First-principles data

1. scheelite-type calcium molybdenum oxide, using the r²SCAN-relaxed structure: RPA cohesive energy 5.58 eV per atom
2. cubic CaZrO3 (Pm-3m), on the r2SCAN structure: RPA cohesive energy 6.35 eV per atom
3. chalcopyrite lithium indium ditelluride: rVV10 volume 34.2 Å³/atom
4. dinickel boride (I4/mcm, tetragonal): PBE+D3 lattice constant a 4.929 Å, lattice constant c 4.213 Å [measured: a = 4.99, c = 4.244 Å (CuAl2 type)]
5. caesium tetrachloromercurate (Pnma, orthorhombic): HSE06, corrected for spin-orbit coupling formation energy -1.56 eV/atom
6. CaMg$_2$Bi$_2$ (P$\bar{3}$m1, trigonal): RPBE volume 31.9 Å³/atom [measured: volume = 29.57 Å³/atom (173 K, diffraction)]
7. Sc$_2$Al (P6$_3$/mmc, hexagonal): DFT-PBEsol lattice constant a 4.851 Å, lattice constant c 6.088 Å [measured: a = 4.888, c = 6.166 Å (Ni2In type, powder, X-ray diffraction)]
8. KV$_2$O$_4$(IO$_3$)$_3$ (Ima2, orthorhombic): r2SCANh lattice constant a 13.752 Å, lattice constant b 10.250 Å, lattice constant c 8.116 Å [measured: a = 14.136, b = 10.201, c = 8.064 Å (293 K, diffraction, on the paper's own axes)]
9. CsBi3Se5 (Pnma): rev-vdW-DF2 volume 32.6 Å³/atom [measured: volume = 32.86 Å³/atom (293 K, diffraction)]
10. KGaSnSe$_4$ (I222, orthorhombic): PBE0 formation energy -0.83 eV/atom
11. trigonal elemental selenium: RPBE (remark: it relaxed far from the starting structure) electronic permittivity 3.60 [measured: electronic permittivity = 12 (trigonal, along c, far-infrared reflectivity)]
12. calciotantite (CaTa$_4$O$_{11}$): rev-vdW-DF2 lattice constant a 6.237 Å, lattice constant c 12.340 Å [measured: a = 6.213, c = 12.265 Å (powder, Guinier X-ray diffraction)]
13. hedenbergite (CaFeSi$_2$O$_6$): r2SCAN+rVV10 formation energy -2.85 eV/atom [measured: formation enthalpy = -2839.9 kJ/mol (hedenbergite, 298 K)]
14. TlAgTe$_2$ (I$\bar{4}$m2, tetragonal): SCAN formation energy -0.02 eV/atom [measured: formation enthalpy = -71.51 kJ/mol, or -0.1853 eV/atom (298 K, EMF)]
15. B1 barium monoselenide: HSEsol elastic constant C33 94.9 GPa, elastic constant C44 16.5 GPa, elastic constant C66 16.5 GPa
16. delta-titanium dihydride (Fm$\bar{3}$m, cubic): HSE06+D3 magnetic moment 0.11 μB/atom
17. Magnéli phase tungsten violet oxide: DFT (LDA) formation energy -2.49 eV/atom [measured: formation enthalpy = -13800 kJ/mol, or -2.13 eV/atom (monoclinic)]
18. lutecium (P6$_3$/mmc, hexagonal): B3LYP lattice constant a 3.541 Å, lattice constant c 5.639 Å [measured: a = 3.5, c = 5.5 Å (293 K)]
19. alpha-ferrous orthosilicate: PBE+D3 (remark: D3 may have made this false) theoretical band gap 0.00 eV
20. zircon-type thulium orthophosphate: B3LYP elastic constant C33 386 GPa, elastic constant C44 82.2 GPa, elastic constant C66 24.4 GPa [measured: C44 = 67 GPa (zircon, earlier measurement), C66 = 16 GPa (zircon, earlier measurement)]
21. titanium silicocarbide MAX phase: vdW-DF-cx formation energy -0.94 eV/atom
22. Tl4Ta2S11 (P-1): revPBE (remark: it relaxed far from the starting structure) formation energy -0.57 eV/atom
23. magnetite (ferrosoferric oxide) (Fd$\bar{3}$m, cubic): BEEF-vdW elastic constant C33 222 GPa, elastic constant C44 57.7 GPa, elastic constant C66 57.7 GPa [measured: C44 = 97 GPa (spinel, 298 K)]
24. rocksalt lithium chloride: r2SCAN+rVV10 highest phonon at Γ with LO-TO splitting 409 cm⁻¹, LO phonon at Γ 409 cm⁻¹ [measured: zone-centre LO phonon = 398 cm⁻¹ (NaCl type, infrared reflectivity oscillator fit)]